[PET-MAD-S 1.6 (machine-learned potential)] YAlO3 (R-3c), -1% biaxial strain in the (0001) plane: volume = 10.0 Å³/atom [measured: unstrained YAlO3 (P63/mmc): volume = 12.34 Å³/atom (diffraction)]
[r²SCAN] Ba3O6W (R-3) (remark: doubtful): hole mass (harmonic mean over directions) = 3.946 m_e
[GGA-PBE] HfO8Si2Sn (I-4m2), strained +4.5% in shear between [100] and [001]: lowest optical phonon at the zone centre (negative if imaginary) = 127.0 cm⁻¹, mean electronic relative permittivity = 3.980, long-wavelength refractive index (mean over directions) = 1.995
[LDA] Pb3SnTe4 (P4/mmm): volume = 31.7 Å³/atom
[GGA-PBE] C2SiTi (P63mc): volume = 11.8 Å³/atom
[LDA] MoNbS8Sn2 (Pmm2), under biaxial strain of +2.25% in the (010) plane, other dimensions fixed: density of states within about 0.4 eV of the Fermi level = 0.471 states/eV per atom
[MACE-MPA-0+D3(BJ) (machine-learned potential)] AuI4In (C2/m): volume = 34.5 Å³/atom
[PET-OMat-S (machine-learned potential)] MgPbS2 (P3m1): formation energy = -0.85 eV/atom